Computed values

crystal; space group; system; method; remark; result; expt.
CdSc₂SnO₆; R3, no. 146; ε_[0001] = -1%, uniaxial; r²SCAN; -; calculated bandgap 3.28 eV; -
As; Pm-3m; -; LDA; -; density of states within about 0.4 eV of the Fermi energy 0.309 states/eV per atom; -
SmCoGe; P4/nmm, no. 129; -; r²SCAN; -; "density of states within about 0.2 eV of the Fermi energy 1.630 states/eV per atom; spin polarization near the Fermi level 61.53 %; max. atomic spin moment ms 5.422 μB"; -
La3Cu2Sn4; C2/m; -1% biaxial strain in the (100) plane; HSE; -; calculated bandgap 0.00 eV; -
LiYCu₄; F-43m, no. 216; -; GGA-PBEsol; -; "density of states within about 0.2 eV of the Fermi energy 0.625 states/eV per atom; G_VRH 30.75 GPa; aggregate Young's modulus Y (VRH) 83.39 GPa; elastic constant C11 136.5 GPa; elastic constant C12 76.56 GPa; elastic constant C44 31.26 GPa"; -
BaSrAg₂Au₂Sn₂Se₈; P2, no. 3; +2% (001) biaxial strain, out-of-plane dimension fixed; HSE; -; "average nearest-neighbour interatomic distance 2.612 angstrom; shortest bond length from Se to its first coordination sphere 2.454 angstrom; distance from selenium to the furthest atom in its first coordination sphere 2.572 angstrom"; -
C6H4BCl3N2Te; C2/m; on the lattice of C6H4BCl3N2Se; rVV10; -; me* 1.87 m_0; -
Pb₄Hf₃O₁₀; I4/mmm, no. 139; -; GGA-PBEsol; -; lowest q = 0 optical phonon frequency ν_opt (minus sign if imaginary) -102.8 cm-1; -
CoB₂PbO₆; R-3, no. 148; cell parameters taken from CoB₂SnO₆; GGA-PBEsol; doubtful: the cells may be in different spin or electronic states, so their differences needn't come from the stated change; calculated bandgap 0.00 eV; -
HfAgCuAl; F-43m, no. 216; -; GGA-PBEsol; without LO-TO splitting; ω_max(Γ) 235 cm-1; -
CS₂; Pbcn, no. 60; -; LDA; -; directionally averaged hole effective mass (harmonic mean) 1.480 m_0; -
BeCd₄S₅; I-4, no. 82; biaxially strained by +1.5% in the (001) plane; HSE; -; "calculated lowest direct band-gap energy E_dir 2.526 eV; directionally averaged hole effective mass (harmonic mean) 0.458 m_0; strain-induced change in total energy 1.913 meV atom⁻¹; mean in-plane stress σ∥ (positive = tensile) 0.994 GPa"; -
Ta₄ZnSnC₂; P-6m2, no. 187; -; mBEEF; doubtful: it includes the strain energy of another functional's geometry; ΔHf -0.34 eV/atom; -
Zr₂Pd₂InP; I-42d, no. 122; -; GGA-PBEsol; -; "photon energy at which the absorption coefficient reaches 10 μm⁻¹ 1.223 eV; optical reflectivity at a wavelength of 589 nm 52.12 %; n(589 nm) 4.836; k at 589 nm 2.519; n(193 nm) 1.897; k at 193 nm 2.546"; -
Rb₃K₂CuAsP; R-3m, no. 166; 0% unlike-species pairs, R-3m ordering; HSE; -; ΔHf -0.33 eV/atom; -
TiGa₇; Fm-3m, no. 225; -; SevenNet-l3i5 (machine-learned potential); without LO-TO splitting; ω_max(Γ) 191 cm-1; -
Ca2RuZnO6; I4/m; -; r²SCAN; -; "crystal density 4.997 g/cm³; average nearest-neighbour interatomic distance 2.021 angstrom; cell parameter a 5.331 angstrom; c-axis lattice parameter 8.011 angstrom; average distance from the Ca site to its 12 nearest neighbors 2.742 angstrom"; -
YPtSiGe; Amm2, no. 38; -; r²SCAN; -; "crystal density 8.490 g/cm³; average nearest-neighbour interatomic distance 2.582 angstrom; cell parameter a 8.437 angstrom; lattice constant b 4.104 angstrom; c-axis lattice parameter 17.38 angstrom"; -
Mn2MoS2Se4; P3m1; -; vdW-DF-cx; -; magnetization M 0.50 μB per atom; -
PbGe₅Se₈; C2/m, no. 12; -; r2SCAN+rVV10; -; volume 23.1 Å³ per atom; -
Pb₃Sn₂CdTe₆; C2/m, no. 12; -; MACE-MPA-0 (machine-learned potential); -; "G_VRH 18.47 GPa; aggregate Young's modulus Y (VRH) 47.72 GPa; νH 0.292; longitudinal sound velocity vl (polycrystalline) 2.953 km s⁻¹; polycrystalline shear wave velocity 1.602 km s⁻¹; Debye characteristic temperature from elastic data 165.3 K"; -
Sr₃RuO₆; C2/m, no. 12; ε_[100] = -0.5%, uniaxial; r²SCAN; -; volume 14.7 Å³ per atom; -
BaO6Br2; C2/c; -; TPSS; doubtful; directionally averaged hole effective mass (harmonic mean) 3.874 m_0; -
NbCrW₄CN₅; Pm, no. 6; -; r2SCAN-L; doubtful: it includes the strain energy of another functional's geometry; ΔHf -0.50 eV/atom; -
MnCo₃; R-3m, no. 166; -; r²SCAN; -; volume 11.7 Å³ per atom; -
Pt₂CoAl₂; I4/mmm, no. 139; -; HSE; -; ΔHf -0.83 eV/atom; -
Ag₂FeSnS₄; Fmm2, no. 42; biaxially strained by +2% in the (001) plane; GGA-PBEsol; -; "distance from iron to the furthest atom in its first coordination sphere 2.261 angstrom; strain perpendicular to the (001) plane -2.769 %"; -
C₂₈H₁₄Cl₂N₄; P-1, no. 2; -; r2SCAN+D3(BJ); -; volume 10.6 Å³ per atom; volume 11.19 Å³/atom (274 K, diffraction)
beta-PbO; Pbcm; +0.8% uniaxial strain along [001]; LDA; -; me* 0.37 m_0; -
Pt₂ZnSi₂; C2/m, no. 12; -; HISS; -; "density of states within about 0.2 eV of the Fermi energy 0.206 states/eV per atom; G_VRH 75.79 GPa; aggregate Young's modulus Y (VRH) 198.1 GPa; νH 0.307; longitudinal sound velocity vl (polycrystalline) 5.031 km s⁻¹; polycrystalline shear wave velocity 2.656 km s⁻¹"; -
Ti₂Zn₃Al₃; Pmmm, no. 47; -; GGA-PBEsol; -; ΔHf -0.38 eV/atom; -
C₆H₁₆ClIN₂Zn; C2/c, no. 15; at a pressure of 1 GPa; SevenNet-l3i5+D3(BJ) (machine-learned potential); -; volume 9.4 Å³ per atom; C6H16ClIN2Zn (C2/c) at ambient pressure: volume 10.90 Å³/atom (100 K, diffraction)